Relaxed structures from a DFT study of W on Si's site in Si2CN4 (Aea2)

They can include metastable forms and reference structures, such as a clean host or a free molecule. Learned potentials proposed many of the starting structures, and made any amorphous part.

A periodic cell (C12N48Si23W, charge -2), relaxed in r2SCAN with forces of up to 0.34 eV/Å left:
84
Lattice="10.9346 0 0 5.4673 -6.963 -7.2743 5.4673 6.963 -7.2743" pbc="T T T"
C 16.376 0.057 -14.344
N 13.823 -1.172 -11.953
N 19.405 -1.104 -11.853
C 19.105 0.063 -11.854
C 13.676 0.014 -11.788
N 18.757 1.212 -11.746
N 13.539 1.194 -11.553
Si 7.655 -4.221 -9.773
Si 13.139 -4.086 -9.691
Si 15.922 -2.91 -9.687
Si 10.348 -2.804 -9.671
Si 11.493 2.844 -9.689
Si 16.927 2.771 -9.719
Si 8.719 4.096 -9.694
Si 14.252 4.197 -9.688
C 16.462 -0.075 -9.494
N 16.513 1.137 -9.488
N 16.414 -1.282 -9.45
N 10.612 -1.146 -9.399
C 10.899 0.027 -9.415
N 11.177 1.202 -9.368
N 17.026 -4.077 -9.124
N 14.363 -3.127 -8.962
N 7.524 3.081 -8.952
N 11.623 -3.71 -8.941
N 8.843 -3.255 -8.94
N 13 3.266 -8.947
N 10.247 3.781 -8.945
N 15.747 3.761 -8.948
C 5.894 -6.929 -7.306
Si 11.482 -4.07 -7.263
Si 14.26 -2.721 -7.264
Si 7.677 2.731 -7.268
Si 13.207 2.935 -7.271
Si 10.394 4.178 -7.285
Si 15.997 4.245 -7.299
W 5.732 -4.957 -7.235
Si 8.631 -2.973 -7.238
N 13.693 -1.087 -7.191
C 13.654 0.113 -7.104
N 5.684 5.79 -7.131
N 10.665 5.836 -7.058
N 11.142 -5.723 -7.032
N 8.19 -1.324 -6.993
C 8.114 -0.12 -7.025
N 8.037 1.093 -6.999
N 13.603 1.32 -6.971
N 15.144 -5.616 -6.762
N 14.433 3.941 -6.561
N 7.589 -4.052 -6.46
N 12.98 -3.672 -6.516
N 10.23 -3.14 -6.534
N 15.755 -2.903 -6.532
N 6.169 3.138 -6.525
N 11.674 3.294 -6.541
N 8.9 3.726 -6.536
Si 13.133 -4.108 -4.861
Si 4.949 -2.774 -4.873
Si 10.39 -2.773 -4.858
Si 11.5 2.893 -4.875
Si 8.737 4.156 -4.871
Si 14.254 4.233 -4.874
Si 7.69 -4.177 -4.799
Si 6.004 2.829 -4.843
C 10.952 0.056 -4.687
N 11.153 1.243 -4.711
N 10.747 -1.132 -4.626
N 5.631 1.207 -4.571
C 5.459 0.014 -4.485
N 5.282 -1.171 -4.327
N 13.025 3.253 -4.159
N 6.155 -3.78 -4.09
N 11.617 -3.722 -4.098
N 3.441 -3.206 -4.085
N 8.888 -3.127 -4.086
N 7.517 3.212 -4.1
N 4.801 3.817 -4.087
N 10.249 3.817 -4.129
N 2.753 1.134 -2.451
C 2.769 -0.063 -2.3
C 8.242 0.053 -2.175
N 7.958 1.222 -2.223
N 2.814 -1.258 -2.122
N 8.502 -1.125 -2.105

A periodic cell (C12N48Si23W, charge -2, atomic moments summing to 1.5 μB), relaxed in r2SCAN with forces of up to 0.42 eV/Å left:
84
Lattice="10.9346 0 0 5.4673 -6.963 -7.2743 5.4673 6.963 -7.2743" pbc="T T T"
C 11.306 -0.046 -14.335
C 16.389 0.062 -14.328
N 13.839 -1.157 -11.932
N 19.4 -1.121 -11.876
C 19.129 0.053 -11.891
C 13.671 0.03 -11.788
N 18.824 1.215 -11.805
N 13.505 1.207 -11.577
Si 7.662 -4.166 -9.726
Si 13.142 -4.102 -9.709
Si 15.925 -2.887 -9.68
Si 10.381 -2.787 -9.681
Si 16.943 2.796 -9.71
Si 11.503 2.869 -9.687
Si 8.734 4.124 -9.684
Si 14.246 4.192 -9.691
C 16.428 -0.035 -9.483
N 16.515 1.174 -9.475
N 16.336 -1.237 -9.438
N 10.683 -1.133 -9.439
C 10.922 0.049 -9.441
N 11.152 1.234 -9.379
N 17.065 -3.96 -9.066
N 14.362 -3.148 -8.967
N 11.638 -3.711 -8.945
N 8.882 -3.209 -8.945
N 7.536 3.11 -8.943
N 13.013 3.247 -8.931
N 10.262 3.811 -8.934
N 15.758 3.79 -8.94
N 14.965 -5.76 -7.26
Si 11.482 -4.066 -7.267
Si 14.25 -2.768 -7.27
Si 7.7 2.744 -7.265
Si 13.189 2.898 -7.26
Si 10.407 4.189 -7.269
Si 15.968 4.158 -7.273
W 5.593 -4.995 -7.232
Si 8.666 -2.946 -7.24
N 13.764 -1.121 -7.15
C 13.675 0.077 -7.083
N 11.119 -5.712 -7.034
N 8.232 -1.292 -7
C 8.159 -0.091 -7.026
N 8.088 1.122 -6.995
N 13.578 1.281 -6.966
N 5.642 5.724 -7.017
N 10.711 5.835 -7.02
N 7.626 -4.019 -6.5
N 12.977 -3.689 -6.512
N 10.267 -3.102 -6.535
N 15.724 -3.053 -6.518
N 6.177 3.103 -6.525
N 11.667 3.271 -6.527
N 8.902 3.757 -6.531
N 14.423 3.883 -6.542
Si 13.14 -4.101 -4.856
Si 4.948 -2.81 -4.873
Si 10.398 -2.772 -4.852
Si 11.503 2.887 -4.852
Si 8.746 4.176 -4.863
Si 14.251 4.209 -4.859
Si 7.682 -4.161 -4.846
Si 6.014 2.82 -4.837
N 11.152 1.242 -4.665
N 10.755 -1.135 -4.581
C 10.954 0.053 -4.646
N 5.627 1.209 -4.555
N 5.231 -1.168 -4.451
C 5.436 0.015 -4.538
N 6.186 -3.722 -4.069
N 11.63 -3.723 -4.092
N 3.443 -3.204 -4.07
N 8.903 -3.145 -4.083
N 7.521 3.229 -4.111
N 13.03 3.239 -4.137
N 4.815 3.822 -4.095
N 10.257 3.827 -4.121
N 2.717 1.169 -2.368
C 2.764 -0.029 -2.262
N 7.892 1.19 -2.345
C 8.204 0.035 -2.224
N 2.825 -1.231 -2.119
N 8.473 -1.138 -2.11

A periodic cell (C12N48Si23W, charge -4), relaxed in r2SCAN with forces of up to 0.13 eV/Å left:
84
Lattice="10.9346 0 0 5.4673 -6.963 -7.2743 5.4673 6.963 -7.2743" pbc="T T T"
C 16.495 0.008 -14.266
C 20.89 -0.018 -13.612
C 19.79 0.026 -12.483
N 19.322 -1.123 -12.013
N 19.36 1.195 -12.042
C 13.574 0.01 -11.899
N 13.315 1.188 -11.936
N 13.833 -1.171 -11.808
N 17.168 3.048 -11.357
Si 7.774 -4.232 -9.784
Si 13.09 -4.191 -9.747
Si 10.392 -2.836 -9.689
Si 16.954 2.713 -9.669
Si 14.236 4.056 -9.658
Si 15.907 -2.988 -9.634
Si 11.471 2.823 -9.633
Si 8.703 4.112 -9.591
C 10.909 -0.006 -9.463
N 16.392 -1.332 -9.44
N 10.783 -1.204 -9.424
C 16.472 -0.13 -9.43
N 16.538 1.088 -9.352
N 11.044 1.193 -9.437
N 17.147 -4.094 -9.196
N 14.285 -3.221 -9.104
N 11.605 -3.816 -8.942
N 8.889 -3.207 -8.928
N 7.53 3.07 -8.895
N 13.007 3.088 -8.902
N 10.248 3.776 -8.865
N 15.766 3.763 -8.936
N 13.798 -1.245 -7.468
W 5.55 -4.173 -7.284
Si 14.45 -2.897 -7.3
Si 11.576 -4.102 -7.236
Si 8.739 -2.839 -7.244
C 13.578 -0.101 -7.212
Si 13.128 2.696 -7.223
Si 7.653 2.822 -7.208
Si 10.413 4.151 -7.204
Si 15.825 4.237 -7.231
N 8.587 -1.133 -7.097
N 11.26 -5.773 -6.988
C 8.283 0.027 -7.007
N 10.784 5.786 -6.957
N 13.298 1.056 -6.93
N 8.013 1.199 -6.856
N 15.831 -5.819 -6.811
N 15.944 5.794 -6.771
N 13.051 -3.678 -6.489
N 7.474 -3.614 -6.456
N 10.272 -3.233 -6.491
N 11.608 3.142 -6.5
N 6.147 3.236 -6.526
N 14.37 3.6 -6.528
N 8.877 3.817 -6.491
N 4.859 -2.514 -6.225
Si 13.317 -4.246 -4.855
Si 7.601 -4.078 -4.854
Si 5.958 2.849 -4.878
Si 14.217 4.238 -4.922
Si 10.475 -2.926 -4.802
Si 11.5 2.803 -4.813
Si 8.733 4.149 -4.802
N 5.561 1.21 -4.706
Si 4.945 -2.586 -4.592
N 10.828 -1.265 -4.554
C 10.991 -0.063 -4.586
N 11.145 1.135 -4.568
C 5.402 0.091 -4.287
N 13.049 3.176 -4.159
N 8.946 -3.282 -4.051
N 7.486 3.139 -4.145
N 4.773 3.782 -4.076
N 10.252 3.756 -4.111
N 6.179 -3.651 -3.972
N 3.413 -3.118 -3.972
N 5.24 -1.033 -3.856
N 2.911 1.127 -2.356
N 7.897 1.097 -2.287
N 8.351 -1.271 -2.156
C 2.841 -0.062 -2.154
C 8.139 -0.084 -2.233
N 2.791 -1.25 -1.909

A periodic cell (C24N96Si47W, charge +2), relaxed in r2SCAN:
168
Lattice="0 -13.9259 0 0 0 -14.5487 10.9346 -6.963 -7.2743" pbc="T T T"
N 10.816 -8.335 -21.526
C 10.88 -7.159 -21.523
N 10.171 -17.013 -21.005
Si 7.657 -18.081 -19.378
Si 8.735 -9.796 -19.391
Si 10.379 -16.699 -19.283
N 8.369 -8.163 -19.178
C 8.211 -6.968 -19.178
N 10.808 -15.111 -19.079
N 8.07 -5.771 -19.136
N 10.261 -10.126 -18.656
N 8.864 -17.099 -18.62
N 7.516 -10.757 -18.649
Si 7.682 -11.117 -16.974
Si 4.968 -9.777 -16.992
Si 10.411 -9.782 -16.969
Si 5.989 -4.154 -16.965
Si 8.705 -16.748 -16.938
N 8.332 -15.13 -16.674
C 8.188 -13.933 -16.713
N 8.044 -12.738 -16.694
N 5.291 -8.161 -16.672
N 10.776 -8.157 -16.706
C 5.45 -6.965 -16.716
C 10.93 -6.965 -16.731
N 5.599 -5.772 -16.692
N 7.503 -17.738 -16.217
N 10.242 -17.094 -16.23
N 6.164 -10.755 -16.231
N 3.442 -10.168 -16.242
N 8.896 -10.144 -16.229
N 4.781 -3.172 -16.216
Si 10.402 -16.734 -14.552
W 0.478 -11.151 -14.571
Si 6.027 -11.125 -14.557
Si 3.353 -9.754 -14.583
Si 8.743 -9.787 -14.551
Si 7.665 -18.092 -14.543
Si 4.941 -16.747 -14.539
Si 2.229 -4.173 -14.544
N 5.291 -15.121 -14.266
N 10.777 -15.118 -14.272
C 5.459 -13.929 -14.304
N 5.611 -12.733 -14.28
N 2.834 -8.199 -14.282
N 8.35 -8.172 -14.272
C 2.746 -6.992 -14.322
C 8.197 -6.977 -14.298
N 2.64 -5.798 -14.306
N 8.042 -5.782 -14.26
N 0.035 -12.898 -14.191
N 6.154 -17.717 -13.792
N 8.88 -17.102 -13.818
N 2.101 -10.754 -13.772
N 7.533 -10.77 -13.805
N 4.811 -10.141 -13.803
N 10.26 -10.134 -13.804
N 0.697 -3.902 -13.784
N 3.42 -3.187 -13.792
Si 8.717 -16.742 -12.152
Si 7.679 -11.118 -12.127
Si 4.958 -9.772 -12.12
Si 10.407 -9.778 -12.131
Si 0.55 -4.152 -12.083
Si 6.006 -4.146 -12.117
Si 3.283 -2.83 -12.115
Si 2.232 -11.113 -12.037
N 2.896 -15.122 -11.875
C 2.747 -13.932 -11.899
C 8.202 -13.933 -11.869
N 2.586 -12.733 -11.888
N 5.316 -8.151 -11.866
C 5.474 -6.957 -11.88
C 10.93 -6.96 -11.868
N 8.358 -15.13 -11.823
N 8.05 -12.74 -11.841
N 10.777 -8.154 -11.84
C 0.013 -6.948 -11.803
N 5.629 -5.764 -11.833
N 0.161 -5.761 -11.748
N 7.53 -17.723 -11.372
N 10.251 -17.088 -11.415
N 0.678 -10.762 -11.381
N 6.159 -10.756 -11.383
N 3.432 -10.115 -11.367
N 8.893 -10.142 -11.377
N 2.063 -3.781 -11.362
N 4.796 -3.169 -11.368
Si 10.357 -16.678 -9.777
Si 7.673 -18.103 -9.705
Si 4.954 -16.736 -9.691
Si 0.521 -11.116 -9.678
Si 5.993 -11.108 -9.707
Si 3.27 -9.756 -9.683
Si 8.736 -9.799 -9.704
Si 2.219 -4.134 -9.681
C 5.481 -13.923 -9.455
N 5.342 -15.119 -9.422
N 10.803 -15.127 -9.382
N 0.151 -12.732 -9.43
N 5.625 -12.727 -9.425
N 8.425 -8.167 -9.397
N 2.888 -8.144 -9.415
C 8.242 -6.978 -9.443
C 2.744 -6.948 -9.444
N 2.598 -5.754 -9.415
N 8.084 -5.782 -9.412
N 2.047 -10.746 -8.966
N 7.505 -10.739 -8.954
N 4.785 -10.131 -8.957
N 0.697 -3.781 -8.95
N 6.177 -17.71 -8.941
N 8.927 -17.147 -8.931
N 10.243 -10.209 -8.948
N 3.438 -3.162 -8.946
Si 8.631 -16.708 -7.29
Si 2.207 -11.106 -7.286
Si 7.633 -11.099 -7.284
Si 10.389 -9.978 -7.271
Si 4.935 -9.774 -7.283
Si 5.984 -4.156 -7.269
Si 0.542 -4.144 -7.275
Si 3.273 -2.804 -7.27
N 8.287 -15.109 -7.051
C 8.148 -13.91 -7.07
N 2.9 -15.11 -6.993
C 2.745 -13.916 -7.03
N 2.59 -12.721 -7.004
N 8.014 -12.723 -7.03
N 5.326 -8.161 -6.999
C 0.003 -6.96 -7.032
C 5.471 -6.967 -7.03
N 0.163 -5.766 -7.002
N 5.623 -5.772 -6.997
N 7.509 -17.727 -6.513
N 0.684 -10.755 -6.543
N 6.141 -10.749 -6.525
N 8.881 -10.191 -6.516
N 3.415 -10.118 -6.548
N 2.059 -3.783 -6.529
N 4.788 -3.169 -6.521
Si 0.535 -11.122 -4.877
Si 5.999 -11.115 -4.851
Si 3.279 -9.759 -4.879
Si 2.212 -4.143 -4.859
Si 4.94 -16.742 -4.844
N 5.322 -15.124 -4.563
C 5.47 -13.928 -4.599
N 5.616 -12.732 -4.57
N 2.868 -8.159 -4.561
C 2.726 -6.96 -4.603
N 2.576 -5.766 -4.572
N 0.149 -12.726 -4.542
N 6.146 -17.725 -4.093
N 2.078 -10.778 -4.148
N 4.786 -10.131 -4.113
N 0.696 -3.78 -4.106
N 3.424 -3.175 -4.097
Si 2.292 -11.147 -2.507
Si 0.557 -4.15 -2.445
Si 3.274 -2.834 -2.425
N 2.882 -15.122 -2.166
C 2.697 -13.94 -2.151
C 0.035 -6.967 -2.181
N 0.208 -5.784 -2.171
N 2.481 -12.747 -2.048
N 0.708 -10.722 -1.797
N 2.052 -3.788 -1.663

A periodic cell (C24N96Si47W, atomic moments summing to 1.8 μB), relaxed in r2SCAN with forces of up to 0.12 eV/Å left:
168
Lattice="0 -13.9259 0 0 0 -14.5487 10.9346 -6.963 -7.2743" pbc="T T T"
C 10.681 -7.205 -21.523
N 10.117 -16.798 -20.986
Si 7.649 -18.073 -19.369
Si 8.757 -9.783 -19.415
Si 10.331 -16.632 -19.3
N 8.386 -8.152 -19.192
C 8.205 -6.96 -19.173
N 8.025 -5.77 -19.099
C 10.911 -13.886 -18.937
N 10.642 -15.055 -18.813
N 7.537 -10.742 -18.66
N 10.271 -10.129 -18.66
N 8.833 -17.094 -18.593
Si 7.705 -11.116 -16.988
Si 4.972 -9.805 -16.996
Si 10.42 -9.762 -16.981
Si 5.98 -4.17 -16.955
Si 8.684 -16.747 -16.922
C 10.931 -20.862 -16.767
N 8.125 -12.736 -16.752
C 8.191 -13.939 -16.705
N 5.357 -8.188 -16.709
N 10.782 -8.133 -16.728
C 5.473 -6.988 -16.732
N 5.587 -5.79 -16.692
N 8.255 -15.141 -16.598
N 3.463 -10.181 -16.259
N 7.494 -17.758 -16.199
N 10.228 -17.089 -16.22
N 6.185 -10.778 -16.241
N 8.908 -10.134 -16.231
N 4.774 -3.189 -16.207
Si 6.028 -11.121 -14.56
Si 3.291 -9.832 -14.585
Si 8.751 -9.786 -14.552
Si 7.656 -18.091 -14.525
Si 4.932 -16.75 -14.534
Si 10.392 -16.74 -14.545
W 0.289 -11.246 -14.509
Si 2.245 -4.216 -14.529
N 5.31 -15.128 -14.268
N 10.762 -15.115 -14.267
C 5.48 -13.936 -14.305
N 5.651 -12.743 -14.281
N 2.874 -8.211 -14.344
N 8.367 -8.167 -14.272
C 2.802 -7.009 -14.329
C 8.2 -6.974 -14.282
N 2.739 -5.806 -14.253
N 8.034 -5.782 -14.226
N 0.025 -1.413 -14.191
N 6.145 -17.722 -13.779
N 8.874 -17.104 -13.801
N 2.111 -10.803 -13.813
N 7.541 -10.765 -13.807
N 4.815 -10.139 -13.823
N 10.262 -10.142 -13.797
N 0.702 -3.969 -13.792
N 3.411 -3.172 -13.789
Si 8.729 -16.749 -12.126
Si 2.186 -11.083 -12.13
Si 7.685 -11.11 -12.127
Si 4.943 -9.785 -12.144
Si 10.423 -9.791 -12.12
Si 0.566 -4.154 -12.092
Si 5.999 -4.149 -12.105
Si 3.287 -2.788 -12.117
N 2.967 -15.08 -11.85
C 2.714 -13.901 -11.858
C 8.207 -13.93 -11.876
N 5.313 -8.159 -11.875
C 5.468 -6.964 -11.881
N 8.36 -15.125 -11.841
N 2.468 -12.722 -11.803
N 8.055 -12.734 -11.846
N 10.815 -8.172 -11.845
N 5.623 -5.77 -11.823
N 0.244 -5.755 -11.702
N 7.52 -17.717 -11.358
N 10.251 -17.11 -11.405
N 0.656 -10.685 -11.4
N 6.164 -10.749 -11.389
N 3.428 -10.136 -11.386
N 8.902 -10.137 -11.375
N 2.067 -3.737 -11.361
N 4.793 -3.172 -11.36
Si 7.669 -18.115 -9.69
Si 10.417 -16.793 -9.727
Si 4.952 -16.735 -9.688
Si 0.514 -11.075 -9.717
Si 6.006 -11.103 -9.714
Si 3.273 -9.763 -9.715
Si 8.77 -9.812 -9.691
Si 2.22 -4.119 -9.693
C 5.476 -13.919 -9.462
N 0.142 -12.703 -9.473
C 2.76 -6.938 -9.471
N 7.956 -5.834 -9.473
N 10.734 -15.174 -9.393
N 5.306 -15.109 -9.431
N 5.647 -12.726 -9.431
N 8.492 -8.18 -9.361
N 2.928 -8.132 -9.448
C 8.224 -7.007 -9.446
N 2.587 -5.746 -9.44
N 2.035 -10.715 -8.973
N 7.517 -10.742 -8.961
N 4.787 -10.135 -8.972
N 6.172 -17.697 -8.93
N 8.939 -17.221 -8.909
N 10.264 -10.245 -8.943
N 0.705 -3.759 -8.948
N 3.442 -3.17 -8.934
Si 8.623 -16.675 -7.288
N 8.002 -15.111 -7.299
Si 2.203 -11.089 -7.3
Si 7.669 -11.104 -7.287
Si 10.445 -9.946 -7.267
Si 4.948 -9.777 -7.298
Si 0.543 -4.139 -7.279
Si 5.985 -4.139 -7.255
Si 3.27 -2.803 -7.264
C 8.041 -13.913 -7.167
C 2.738 -13.911 -7.057
N 2.586 -12.715 -7.055
N 10.428 -19.945 -6.984
N 2.889 -15.106 -7.001
N 8.062 -12.721 -6.995
N 5.337 -8.157 -7.027
C 0 -6.96 -7.041
C 5.47 -6.959 -7.047
N 0.174 -5.767 -7.03
N 5.604 -5.763 -7.007
N 3.43 -10.121 -6.561
N 7.494 -17.711 -6.497
N 0.686 -10.749 -6.544
N 6.161 -10.746 -6.542
N 8.908 -10.178 -6.533
N 2.055 -3.78 -6.524
N 4.777 -3.163 -6.504
Si 0.549 -11.115 -4.868
Si 6.025 -11.11 -4.866
Si 3.291 -9.783 -4.882
Si 2.215 -4.153 -4.854
Si 4.929 -16.743 -4.824
C 0.028 -13.939 -4.616
C 5.484 -13.929 -4.603
N 0.178 -12.743 -4.6
N 5.669 -12.738 -4.599
N 2.914 -8.164 -4.588
C 2.759 -6.97 -4.626
N 2.606 -5.775 -4.602
N 5.304 -15.12 -4.545
N 2.09 -10.778 -4.163
N 6.13 -17.731 -4.081
N 4.806 -10.144 -4.127
N 0.697 -3.817 -4.102
N 3.411 -3.177 -4.086
Si 2.268 -11.144 -2.491
Si 0.559 -4.211 -2.434
Si 3.254 -2.853 -2.403
C 2.744 -13.971 -2.2
N 2.654 -12.768 -2.225
C 0.002 -7.026 -2.189
N 0.196 -5.838 -2.201
N 2.829 -15.171 -2.108
N 0.748 -10.784 -1.817
N 2.063 -3.859 -1.661

A periodic cell (C24N96Si47W, charge -2), relaxed in r2SCAN:
168
Lattice="0 -13.9259 0 0 0 -14.5487 10.9346 -6.963 -7.2743" pbc="T T T"
N 10.277 -16.872 -21.095
Si 7.66 -18.023 -19.407
Si 10.413 -16.715 -19.444
Si 8.783 -9.678 -19.421
N 8.46 -8.057 -19.111
C 8.165 -6.887 -19.12
C 10.922 -13.927 -19.021
N 7.821 -5.737 -19.013
N 10.763 -15.115 -18.919
N 7.543 -10.65 -18.668
N 10.272 -10.107 -18.653
N 8.898 -17.107 -18.643
Si 8.723 -16.724 -16.989
Si 7.677 -11.059 -17.001
Si 10.412 -9.747 -16.98
Si 5.996 -4.145 -16.991
Si 4.87 -9.804 -16.944
C 8.187 -13.897 -16.776
N 8.048 -12.697 -16.778
C 10.932 -20.852 -16.707
N 8.319 -15.095 -16.715
N 5.174 -8.154 -16.67
N 10.789 -8.125 -16.698
C 5.403 -6.97 -16.737
N 5.626 -5.782 -16.746
N 7.503 -17.693 -16.226
N 10.234 -17.068 -16.221
N 6.159 -10.723 -16.233
N 3.364 -10.255 -16.22
N 8.898 -10.114 -16.223
N 4.761 -3.215 -16.224
Si 7.661 -18.045 -14.553
Si 4.901 -16.771 -14.556
C 0.417 -13.947 -14.577
Si 6.001 -11.11 -14.559
Si 10.392 -16.723 -14.549
W 0.236 -11.979 -14.503
Si 3.157 -9.985 -14.515
Si 8.736 -9.763 -14.546
Si 2.2 -4.291 -14.539
N 0.214 -1.228 -14.413
N 5.218 -15.127 -14.295
N 10.746 -15.091 -14.284
C 5.449 -13.943 -14.337
C 10.925 -13.901 -14.317
N 5.69 -12.761 -14.324
N 2.742 -8.335 -14.25
N 8.369 -8.134 -14.283
C 2.656 -7.133 -14.287
C 8.201 -6.94 -14.312
N 2.581 -5.92 -14.264
N 8.032 -5.748 -14.28
N 6.15 -17.691 -13.8
N 8.877 -17.08 -13.802
N 7.515 -10.729 -13.801
N 4.767 -10.17 -13.819
N 10.25 -10.126 -13.796
N 0.688 -3.888 -13.802
N 3.409 -3.278 -13.805
N 2.111 -11.059 -13.743
Si 4.913 -9.786 -12.151
Si 8.735 -16.728 -12.117
Si 2.202 -11.185 -12.084
Si 7.676 -11.074 -12.119
Si 10.429 -9.792 -12.112
Si 0.524 -4.167 -12.116
Si 5.991 -4.128 -12.125
Si 3.244 -2.839 -12.148
N 2.87 -15.139 -11.938
N 8.385 -15.088 -11.867
C 8.216 -13.896 -11.886
N 8.049 -12.701 -11.851
N 5.277 -8.146 -11.915
C 5.445 -6.952 -11.926
N 5.61 -5.757 -11.882
C 2.708 -13.954 -11.781
N 10.867 -8.187 -11.838
N 0.142 -5.764 -11.756
N 2.558 -12.777 -11.545
N 7.495 -17.672 -11.376
N 10.238 -17.12 -11.393
N 0.676 -10.754 -11.375
N 6.161 -10.712 -11.377
N 3.423 -10.156 -11.368
N 8.9 -10.105 -11.378
N 2.045 -3.8 -11.369
N 4.764 -3.166 -11.382
Si 7.658 -18.036 -9.692
Si 10.45 -16.898 -9.673
Si 4.922 -16.696 -9.714
Si 0.518 -11.072 -9.702
Si 6.023 -11.049 -9.693
Si 3.272 -9.76 -9.713
Si 8.793 -9.745 -9.691
Si 2.205 -4.123 -9.693
N 5.239 -15.05 -9.495
C 5.466 -13.866 -9.476
N 2.906 -8.126 -9.465
C 2.746 -6.933 -9.456
C 8.239 -6.931 -9.471
N 7.914 -5.772 -9.522
N 0.14 -12.694 -9.364
N 5.689 -12.683 -9.4
N 8.535 -8.101 -9.407
N 2.592 -5.738 -9.381
N 8.887 -17.092 -8.966
N 2.04 -10.7 -8.953
N 7.529 -10.658 -8.951
N 10.277 -10.225 -8.958
N 4.791 -10.093 -8.953
N 3.412 -3.134 -8.95
N 6.145 -17.633 -8.945
N 0.689 -3.757 -8.949
Si 8.785 -16.668 -7.276
Si 2.209 -11.057 -7.284
Si 7.733 -11.008 -7.273
Si 4.955 -9.708 -7.283
Si 10.524 -9.732 -7.302
Si 0.534 -4.12 -7.278
Si 6.007 -4.048 -7.261
Si 3.251 -2.773 -7.274
N 8.222 -15.031 -7.212
C 2.714 -13.883 -7.052
C 8.178 -13.832 -7.118
C 5.454 -6.873 -7.051
N 2.828 -15.083 -7.019
N 2.597 -12.684 -7.027
N 8.121 -12.624 -6.98
N 5.284 -8.069 -7.038
N 0.169 -5.746 -7.016
N 5.602 -5.678 -7.01
N 9.643 -19.597 -6.792
N 8.955 -10.007 -6.553
N 7.501 -17.598 -6.513
N 0.691 -10.711 -6.539
N 6.201 -10.64 -6.531
N 3.444 -10.103 -6.54
N 2.046 -3.761 -6.528
N 4.765 -3.094 -6.516
Si 0.527 -11.106 -4.866
Si 6.034 -11.035 -4.864
Si 3.268 -9.793 -4.854
Si 2.205 -4.157 -4.859
Si 4.907 -16.682 -4.829
C 0.04 -13.949 -4.654
N 0.155 -12.753 -4.708
N 5.713 -12.683 -4.653
C 5.452 -13.86 -4.623
N 2.878 -8.171 -4.579
C 2.744 -6.976 -4.636
N 2.612 -5.779 -4.639
N 5.188 -15.036 -4.541
N 2.061 -10.782 -4.151
N 6.143 -17.621 -4.094
N 4.78 -10.128 -4.092
N 0.68 -3.854 -4.109
N 3.401 -3.186 -4.092
Si 2.176 -11.248 -2.478
N 2.774 -12.841 -2.407
Si 0.521 -4.269 -2.432
Si 3.225 -2.899 -2.401
C 2.765 -14.035 -2.258
C 0.079 -7.115 -2.208
N 0.133 -5.903 -2.226
N 2.795 -15.23 -2.077
N 0.034 -8.319 -2.147
N 0.612 -11.107 -1.843
N 2.052 -3.945 -1.681
